Calculated properties

PbZnO2 (P4mm), at the lattice parameters of SnZnO2; r2SCAN+rVV10; theoretical energy gap: 0.53 eV
Ca2ScIn9 (I4/mmm); r2SCAN; theoretical energy gap: 0.00 eV
C20H18 (C2), (001)-plane biaxial strain: +2.4%; LDA; theoretical energy gap: 2.97 eV
B5PAs3Sb (R3m), (10-10)-plane biaxial strain: +1%; PBEsol; theoretical energy gap: 0.21 eV
Pt2NiAg3 (C2/m); WC; theoretical energy gap: 0.00 eV
LiAgAl2Sn2Se8 (Imm2), under uniaxial strain of +0.5% in the [001] direction; evGW0@PBEsol; theoretical energy gap: 0.64 eV
trimagnesium dinitride (P-3m1), (11-20)-plane biaxial strain: +1.5%; r2SCANh; theoretical energy gap: 2.85 eV; vs expt.: unstrained Mg3N2 (Ia-3): band gap 2.8 eV
Sn3Br2I4 (P-3m1), at 4 GPa; evGW0@PBEsol; theoretical energy gap: 2.04 eV
Hf4WSe6Te4 (P3m1); r2SCAN+rVV10; theoretical energy gap: 0.00 eV
Mg2ZnHgSSe3 (Pm), at 1 GPa; LMBJ; theoretical energy gap: 1.97 eV
VBPO (P4/nmm); HSE06; theoretical energy gap: 0.00 eV
UPt4B (P6/mmm); HSE06; theoretical energy gap: 0.00 eV
Ga2TaSbO8 (Cmmm), P = 12 GPa; AK13; theoretical energy gap: 2.76 eV
Au8Zn3 (C2/m); r2SCAN; theoretical energy gap: 0.00 eV
chalcopyrite magnesium silicon arsenide (I-42d), under biaxial strain of -4.5% in the (100) plane, other dimensions fixed; r2SCAN0; theoretical energy gap: 2.35 eV; vs expt.: unstrained MgSiAs2 (I-42d): band gap 1.83 eV
InGeTe3 (P-31m), (0001)-plane biaxial strain: -0.5%; HSE06; theoretical energy gap: 0.87 eV